Simulation summary

DFT (r2SCAN) predicts that Sb on the Ge site in monoclinic La3GeSe2 in C2/m, monoclinic (1/5 substitution) has a unit cell dimension a of 7.587 Å, a b-axis lattice constant of 13.14 Å, a c of 4.396 Å, an average bond length at the dopant site (6 nearest neighbors) of 3.178 Å and a ΔV_atom/V_atom of 0.845 %.

BEEF-vdW predicts that a neutral vacancy on the Mg sublattice (site 2 of 3) in tetragonal Sr2Mg4SnGe3 in P-4m2, tetragonal (supercell of 30 atoms) has an electronic density of states near the Fermi level (within about 0.4 eV) of 0.358 states/eV per atom.

DFT (PBEsol) predicts that trigonal SrAg2S2 in P-3m1, trigonal has a C13 of 44.80 GPa, a C33 of 102.7 GPa, a C44 of 22.44 GPa, a Poisson's ratio from the Hill-averaged bulk and shear moduli of 0.323, a longitudinal acoustic velocity (polycrystalline average) of 4.204 km/s and a polycrystalline transverse sound velocity of 2.151 km/s.

HISS gives a neutral vacancy on the Sb sublattice (site 3 of 7) in monoclinic Ti4GeSb7 in Pm, monoclinic (supercell of 24 atoms) an electronic density of states near the Fermi level (within about 0.4 eV) of 0.347 states/eV per atom.

DFT (PBEsol) predicts that Fe8Co in I4/mmm has an enthalpy of formation of 0.00 eV per atom.

mTASK gives a neutral vacancy on the Sb sublattice (site 1 of 2) in monoclinic Al3As2Sb in Pm, monoclinic (supercell of 48 atoms) a total spin moment per cell of 1.02 μ_B and a largest local magnetic moment (spin contribution) of 0.178 μ_B.

hybrid DFT (HSE06) gives the (010) surface of monoclinic Co3PdNi6 in P2_1/m, monoclinic (t_film = 7.0 Å) an electronic density of states near the Fermi level (within about 0.2 eV) of 0.196 states/eV per atom, a spin polarisation in the vicinity of the Fermi level of 12.41 % and a largest local magnetic moment (spin contribution) of 2.310 μ_B.

vdW-DF-cx gives Sb on the Te site (site 2 of 2) in rhombohedral RbScTe2 in R3m, rhombohedral (1/14 substitution) (remark: doubtful: it includes the strain energy of another functional's geometry) a substitution energy E_sub of 1.75 eV.

hybrid DFT (HSE06) gives the (110) surface of tetragonal Ta3Ru2Al in P4/mmm, tetragonal (t_film = 6.3 Å) a workfunction of 4.61 eV.

DFT (r2SCAN) gives a neutral vacancy on the S sublattice (site 4 of 4) in a sheet of Hf3PtS8 (supercell of 36 atoms) (remark: doubtful) an ionization energy of 6.46 eV.

DFT (PBEsol) gives Ba2Mg4SbAsBi2 in Cm a volume per atom of 31.1 Å³ per atom.

DFT (r2SCAN) gives orthorhombic Mn2Fe4CoNi2Pd3 in Pmm2, orthorhombic (remark: doubtful: it relaxed to a cell whose proportions differ from the given one's by over 8%) a volume per atom of 13.0 Å³ per atom.

rSCAN gives rock salt ScP in Fm-3m, cubic a volume per atom of 18.7 Å³ per atom. When it is measured, the volume is 18.74 Å³/atom (diffraction).

PET-OMat-S (machine-learned potential) gives trigonal IrAg2CuAl4 in P3m1, trigonal (remark: without LO-TO splitting) a top zone-centre optical mode of 363 cm⁻¹.

SCAN+rVV10 predicts that monoclinic Ga8TaTe7 in C2/m, monoclinic (close dopant pair) has an electronic density of states near the Fermi level (within about 0.4 eV) of 0.222 states/eV per atom.

r²SCAN+rVV10 predicts that a neutral Cu vacancy (5-fold site) in K2Y4Cu4Se9 in C2/m (38-atom cell, from the pure elements) (remark: doubtful: it includes the strain energy of another functional's geometry) has a formation energy of 0.42 eV.

DFT (r2SCAN) gives H on the O site (site 2 of 6) in monoclinic MgZnO2 in Pm, monoclinic (1/16 substitution) a unit cell dimension a of 5.177 Å, a b-axis lattice constant of 6.556 Å, a c of 5.666 Å, an average bond length at the dopant site (4 nearest neighbors) of 2.101 Å and a ΔV_atom/V_atom of 1.667 %.

hybrid DFT (HSE06) gives tetragonal Nd2CuZn4Ga3 in P-4m2, tetragonal an electronic density of states near the Fermi level (within about 0.4 eV) of 0.330 states/eV per atom, a spin polarisation in the vicinity of the Fermi level of -4.03 % and a largest local magnetic moment (spin contribution) of 3.068 μ_B.

HSE03+SOC predicts that orthorhombic CuInS2 in Pnma, orthorhombic has a theoretical bandgap of 1.22 eV. Measurements on CuInS2 (chalcopyrite, I-42d) find a band gap of 1.5 eV (298 K).

PBEsol+DMFT gives the (001) surface of tetragonal CrBr2 in P4_2/mnm, tetragonal (t_film = 7.5 Å) a maximum long-time d-shell magnetic moment in the paramagnetic phase of 3.997 μ_B and a max. instantaneous d moment of 4.056 μ_B.

optPBE-vdW gives Cd on the Cu site in cubic RhNiCuZn in F-43m, cubic (1/8 substitution) an electronic density of states near the Fermi level (within about 0.4 eV) of 1.188 states/eV per atom.

WC predicts that a neutral vacancy on the Cl sublattice in monoclinic KICl2 in C2/c, monoclinic (supercell of 32 atoms) has a total spin moment per cell of 1 μ_B and a largest local magnetic moment (spin contribution) of 0.601 μ_B.

hybrid DFT (HSE06) predicts that orthorhombic Ca2CoCuN2 in Pmmm, orthorhombic has a theoretical largest energy gap near the Fermi level of 1.400 eV, a theoretical gap between the highest occupied and lowest unoccupied levels of 1.400 eV and a largest local magnetic moment (spin contribution) of 1.737 μ_B.

hybrid DFT (HSE06) gives the (11-20) surface of rhombohedral SrMg2Cu2Sn2 in R-3m, rhombohedral (t_film = 11.2 Å) an electronic density of states near the Fermi level (within about 0.2 eV) of 0.190 states/eV per atom.